First-principles data

Crystal  Space group  Case  Functional  Result  lab value
AlAuV<sub>2</sub>  I4/mmm  -  DFT (r2SCAN)  mass density 9.422 g/cm3; average distance from each atom to its closest neighbor 2.593 angstrom; unit-cell parameter a 3.667 angstrom; lattice parameter c 8.539 angstrom; V-site bond length averaged over the 12 nearest neighbours 2.741 angstrom  -
MgCd<sub>5</sub>S<sub>5</sub>Se  Cm  -  DFT (r2SCAN)  mass density 4.478 g/cm3; average distance from each atom to its closest neighbor 2.525 angstrom; unit-cell parameter a 15.37 angstrom; unit-cell parameter b 4.170 angstrom; lattice parameter c 9.895 angstrom; β (conventional cell) 105.1 °  -
Al<sub>4</sub>Ni<sub>2</sub>CoTa  P4/mmm  -  DFT (r2SCAN)  mass density 7.394 g/cm3; average distance from each atom to its closest neighbor 2.531 angstrom; unit-cell parameter a 3.962 angstrom; lattice parameter c 6.654 angstrom; Ta-site bond length averaged over the 12 nearest neighbours 2.741 angstrom  -
Ga<sub>4</sub>In<sub>3</sub>BAs<sub>8</sub>  P3m1  -  DFT (r2SCAN)  mass density 5.386 g/cm3; average distance from each atom to its closest neighbor 2.437 angstrom; unit-cell parameter a 4.040 angstrom; lattice parameter c 26.91 angstrom; average distance from the As site to its first coordination shell 2.495 angstrom  -
AuRh<sub>2</sub>Y<sub>3</sub>  P4/mmm  -  DFT (PBEsol)  mass density 9.087 g/cm3; average distance from each atom to its closest neighbor 2.955 angstrom; unit-cell parameter a 3.411 angstrom; lattice parameter c 10.52 angstrom; Rh-site bond length averaged over the 8 nearest neighbours 2.940 angstrom  -
NiPd<sub>2</sub>RuSi<sub>4</sub>  Pm  -  DFT (r2SCAN)  mass density 7.360 g/cm3; average distance from each atom to its closest neighbor 2.368 angstrom; unit-cell parameter a 8.358 angstrom; unit-cell parameter b 3.150 angstrom; lattice parameter c 8.360 angstrom; β (conventional cell) 96.17 °  -
TiZr<sub>3</sub>Sb<sub>2</sub>As<sub>2</sub>  P-6m2  P3m1 ordered phase, 15% dissimilar pairs  DFT (r2SCAN)  mass density 6.870 g/cm3; average distance from each atom to its closest neighbor 2.716 angstrom; unit-cell parameter a 3.891 angstrom; lattice parameter c 26.35 angstrom  -
Co2FeAl  Fm-3m  +0.8% biaxial strain in the (110) plane  DFT (PBEsol)  mass density 7.412 g/cm3; average distance from each atom to its closest neighbor 2.433 angstrom; minimum first-shell coordination distance d<sub>min</sub> of Al 2.435 angstrom; maximum distance from Al to its first-shell neighbors 2.454 angstrom; ε<sub>⊥</sub> (normal to the (110) plane) -0.493 %  -
LiIr<sub>4</sub>Ca<sub>2</sub>Si<sub>3</sub>  P-4m2  -  DFT (r2SCAN)  mass density 9.435 g/cm3; average distance from each atom to its closest neighbor 2.530 angstrom; unit-cell parameter a 4.092 angstrom; lattice parameter c 9.880 angstrom; Li-site bond length averaged over the 4 nearest neighbours 2.440 angstrom  -
TaLuMg<sub>2</sub>O<sub>6</sub>  R3  -  DFT (r2SCAN)  mass density 7.263 g/cm3; average distance from each atom to its closest neighbor 2.007 angstrom; unit-cell parameter a 5.276 angstrom; lattice parameter c 14.24 angstrom; Lu-site bond length averaged over the 6 nearest neighbours 2.228 angstrom  -
Ti<sub>4</sub>C<sub>3</sub>Sn  R-3m  -  DFT (r2SCAN)  mass density 5.709 g/cm3; average distance from each atom to its closest neighbor 2.222 angstrom; unit-cell parameter a 3.130 angstrom; lattice parameter c 35.60 angstrom; Sn-site bond length averaged over the 12 nearest neighbours 3.057 angstrom  -
MnMgCl<sub>4</sub>  P2/m  -  r2SCAN+rVV10  mass density 2.762 g/cm3; average distance from each atom to its closest neighbor 2.503 angstrom; unit-cell parameter a 5.801 angstrom; unit-cell parameter b 3.636 angstrom; lattice parameter c 6.302 angstrom; β (conventional cell) 90.08 °  -
MnSn2TaO8  Cmm2  -  DFT (r2SCAN)  mass density 7.114 g/cm3; average distance from each atom to its closest neighbor 1.979 angstrom  -
C<sub>26</sub>H<sub>20</sub>N<sub>2</sub>O<sub>4</sub>Se<sub>4</sub>  C2/c  -  rVV10  mass density 1.983 g/cm3; average distance from each atom to its closest neighbor 1.234 angstrom; unit-cell parameter a 7.266 angstrom; unit-cell parameter b 7.815 angstrom; lattice parameter c 43.66 angstrom; β (conventional cell) 90.13 °  -
ZrCu<sub>2</sub>Se<sub>2</sub>Te  Imm2  -  DFT (r2SCAN)  mass density 5.629 g/cm3; average distance from each atom to its closest neighbor 2.465 angstrom; unit-cell parameter a 4.136 angstrom; unit-cell parameter b 12.20 angstrom; lattice parameter c 5.892 angstrom; Zr-site bond length averaged over the 4 nearest neighbours 2.668 angstrom  -
HfSb  Cmcm  -  DFT (r2SCAN)  mass density 10.90 g/cm3; average distance from each atom to its closest neighbor 2.869 angstrom; unit-cell parameter a 3.786 angstrom; unit-cell parameter b 10.39 angstrom; lattice parameter c 13.95 angstrom; shortest Hf nearest-neighbor distance 2.814 angstrom  -
HfZr3Co4Pt4In4  P-43m  -  DFT (r2SCAN)  mass density 11.78 g/cm3; average distance from each atom to its closest neighbor 2.795 angstrom; unit-cell parameter a 6.477 angstrom; Pt-site bond length averaged over the 8 nearest neighbours 2.805 angstrom  -
Bi<sub>2</sub>Ag<sub>8</sub>Sb  C2/m  -  DFT (r2SCAN)  mass density 9.737 g/cm3; average distance from each atom to its closest neighbor 2.843 angstrom; unit-cell parameter a 7.085 angstrom; unit-cell parameter b 13.40 angstrom; lattice parameter c 5.648 angstrom; β (conventional cell) 116.8 °  -
beta-O  R-3m  -  r2SCAN+D3(BJ)  mass density 1.457 g/cm3; average distance from each atom to its closest neighbor 1.207 angstrom  density = 1.495 g/cm³ (β, crystallographic)
MnNi  P4/mmm  -  DFT (PBEsol)  mass density 8.612 g/cm3; average distance from each atom to its closest neighbor 2.478 angstrom; unit-cell parameter a 2.478 angstrom; lattice parameter c 3.569 angstrom; Ni-site bond length averaged over the 12 nearest neighbours 2.493 angstrom  a = 2.61, c = 3.49 Å (diffraction)
Cu<sub>4</sub>AgNb  F-43m  -  DFT (r2SCAN)  mass density 9.470 g/cm3; average distance from each atom to its closest neighbor 2.555 angstrom; unit-cell parameter a 6.833 angstrom; Ag-site bond length averaged over the 16 nearest neighbours 2.864 angstrom  -
RhIrBa<sub>2</sub>As<sub>2</sub>F<sub>2</sub>  P-4m2  -  DFT (r2SCAN)  mass density 7.706 g/cm3; average distance from each atom to its closest neighbor 2.544 angstrom; unit-cell parameter a 4.144 angstrom; lattice parameter c 9.506 angstrom; As-site bond length averaged over the 4 nearest neighbours 2.469 angstrom  -
C<sub>10</sub>H<sub>8</sub>N<sub>2</sub>O<sub>2</sub>  P2<sub>1</sub>/c  -  rVV10  mass density 1.470 g/cm3; average distance from each atom to its closest neighbor 1.214 angstrom; unit-cell parameter a 7.391 angstrom; unit-cell parameter b 6.708 angstrom; lattice parameter c 9.065 angstrom; β (conventional cell) 108.9 °  -
InSnAu<sub>2</sub>Co  P3m1  -  DFT (PBEsol)  mass density 12.17 g/cm3; average distance from each atom to its closest neighbor 2.662 angstrom; unit-cell parameter a 4.463 angstrom; lattice parameter c 5.431 angstrom; Sn-site bond length averaged over the 8 nearest neighbours 2.878 angstrom  -
Hg5MgS3Se3  P3m1  -  DFT (r2SCAN)  mass density 6.891 g/cm3; average distance from each atom to its closest neighbor 2.577 angstrom; unit-cell parameter a 4.262 angstrom; lattice parameter c 20.84 angstrom; Mg-site bond length averaged over the 4 nearest neighbours 2.548 angstrom  -
C<sub>10</sub>H<sub>8</sub>N<sub>2</sub>Te<sub>2</sub>  P2<sub>1</sub>/c  -  rVV10  mass density 2.522 g/cm3; average distance from each atom to its closest neighbor 1.277 angstrom; unit-cell parameter a 6.205 angstrom; unit-cell parameter b 6.826 angstrom; lattice parameter c 14.21 angstrom; β (conventional cell) 115.9 °  -
Ni<sub>2</sub>Rh<sub>5</sub>Ti  I4/mmm  -  DFT (r2SCAN)  mass density 10.74 g/cm3; average distance from each atom to its closest neighbor 2.589 angstrom; unit-cell parameter a 3.784 angstrom; lattice parameter c 14.68 angstrom; Ti-site bond length averaged over the 12 nearest neighbours 2.687 angstrom  -
zirconium dialuminide  I4<sub>1</sub>/amd  -  DFT (r2SCAN)  mass density 4.487 g/cm3; average distance from each atom to its closest neighbor 2.842 angstrom; unit-cell parameter a 4.107 angstrom; lattice parameter c 25.48 angstrom; Al-site bond length averaged over the 12 nearest neighbours 2.933 angstrom  ZrAl2 (P63/mmc): density = 4.561 g/cm³ (X-ray density)
Re<sub>2</sub>Nb<sub>2</sub>S<sub>7</sub>Te  Pm  -  r2SCAN+D3(BJ)  mass density 6.549 g/cm3; average distance from each atom to its closest neighbor 2.425 angstrom; unit-cell parameter a 5.587 angstrom; unit-cell parameter b 3.236 angstrom; lattice parameter c 12.77 angstrom; β (conventional cell) 90.16 °  -
Hg<sub>8</sub>S<sub>3</sub>Se<sub>4</sub>Te  P4/mmm  -  DFT (r2SCAN)  mass density 9.445 g/cm3; average distance from each atom to its closest neighbor 2.729 angstrom; unit-cell parameter a 4.090 angstrom; lattice parameter c 22.54 angstrom; Hg-site bond length averaged over the 6 nearest neighbours 2.867 angstrom  -
Hg<sub>2</sub>Pb<sub>3</sub>MgTe<sub>6</sub>  C2  -  hybrid DFT (HSE06)  mass density 6.103 g/cm3; average distance from each atom to its closest neighbor 2.918 angstrom; unit-cell parameter a 6.802 angstrom; unit-cell parameter b 21.23 angstrom; lattice parameter c 6.831 angstrom; β (conventional cell) 90.84 °  -
XA-type CoFe<sub>2</sub>Si  -  (001) in-plane biaxial strain of +1%  DFT (PBEsol)  mass density 7.739 g/cm3; average distance from each atom to its closest neighbor 2.402 angstrom; minimum first-shell coordination distance d<sub>min</sub> of Co 2.402 angstrom; maximum distance from Co to its first-shell neighbors 2.402 angstrom; ε<sub>⊥</sub> (normal to the (001) plane) -1.264 %  -